{"compound": "B2GaMn2", "space_group": "Cmmm", "method": "r²SCAN", "net moment [μB/atom]": 0.7}
{"compound": "TiCl3 (titanium trichloride)", "system": "two-dimensional crystal, ε = +4% along the shortest lattice translation, zero transverse strain", "method": "r²SCAN", "net moment [μB/atom]": 0.2}
{"compound": "MnS2 (manganese disulfide)", "space_group": "P63mc", "system": "udud magnetic order", "method": "r²SCAN+SOC", "net moment [μB/atom]": 0.0}
{"compound": "AgNi4Pd", "space_group": "F-43m", "system": "at the lattice parameters of PdCu4Ag", "method": "r²SCAN", "remark": "doubtful", "net moment [μB/atom]": 0.4}
{"compound": "Fe3Ni2", "space_group": "P4/mmm", "method": "GGA-PBEsol", "net moment [μB/atom]": 1.7, "experiment": "Fe0.6Ni0.4 (alloy, Fm-3m): saturation moment per atom = 1.8 μB (experimental value quoted from Swartzendruber et al.)"}
{"compound": "CoCu3Ni", "space_group": "Imm2", "method": "r²SCAN", "net moment [μB/atom]": 0.5}
{"compound": "Al4CuNiRh6", "space_group": "I4/mmm", "system": "(001) in-plane biaxial strain of -1.2%", "method": "GGA-PBEsol", "net moment [μB/atom]": 0.1}
{"compound": "MnO8Zn6", "space_group": "Fm-3m", "method": "B3LYP", "net moment [μB/atom]": 0.2}
{"compound": "Co3Ni", "space_group": "R-3m", "system": "+3% (0001) biaxial strain, out-of-plane dimension fixed", "method": "AM05", "net moment [μB/atom]": 1.4}
{"compound": "Co3FeSc2", "space_group": "R-3m", "method": "PBEsol+SOC", "net moment [μB/atom]": 0.5}
{"compound": "CoH2O2", "system": "two-dimensional crystal, spin-parallel state", "method": "HSE", "net moment [μB/atom]": 0.6}
{"compound": "CoIrNiTa", "space_group": "Pmmm", "method": "OFR2", "net moment [μB/atom]": 0.2}
{"compound": "Mn2Ag2AsS6", "space_group": "C2/m", "system": "spins alternating (100) planes", "method": "r²SCAN", "net moment [μB/atom]": 0.0}
{"compound": "MnNaSb2", "space_group": "P4/nmm", "method": "HSE", "net moment [μB/atom]": 0.0}
{"compound": "CoFeNi5", "space_group": "Imm2", "method": "r²SCAN", "net moment [μB/atom]": 1.1}
{"compound": "Ni6PbZn", "space_group": "P-6m2", "method": "GGA-PBEsol", "net moment [μB/atom]": 0.1}
{"compound": "CrTe2 (chromium ditelluride)", "space_group": "Pnnm", "system": "(001) in-plane biaxial strain of -0.5%", "method": "r²SCAN", "remark": "not the ground state", "net moment [μB/atom]": 0.0, "experiment": "unstrained CrTe2 (P-3m1): saturation moment per atom = 0.7 μB (magnetisation)"}
{"compound": "Ni2FeCo", "space_group": "I-4m2", "method": "HSE", "net moment [μB/atom]": 1.6}
{"compound": "Sc3NbMn4", "space_group": "Pmmm", "method": "GGA-PBEsol", "net moment [μB/atom]": 0.7}
{"compound": "FePtRh", "space_group": "I4mm", "method": "r²SCAN", "remark": "not the ground state", "net moment [μB/atom]": 1.5}
{"compound": "Au2Co2TeO6", "space_group": "C2/m", "system": "+1.5% biaxial strain in the (010) plane", "method": "OFR2", "net moment [μB/atom]": 0.5}
{"compound": "HMnOI", "space_group": "Pmc21", "system": "-3% biaxial strain in the (010) plane", "method": "r²SCAN", "net moment [μB/atom]": 0.0}
{"compound": "CoTi8Zn3", "space_group": "P4/mmm", "system": "+1.5% shear, axes [110] and [001]", "method": "r²SCAN", "net moment [μB/atom]": 0.0}
{"compound": "VCo5Al2", "space_group": "R-3m", "method": "HSE", "remark": "doubtful: the run may have ended in a false, metastable or unconverged electronic or spin state", "net moment [μB/atom]": 0.3}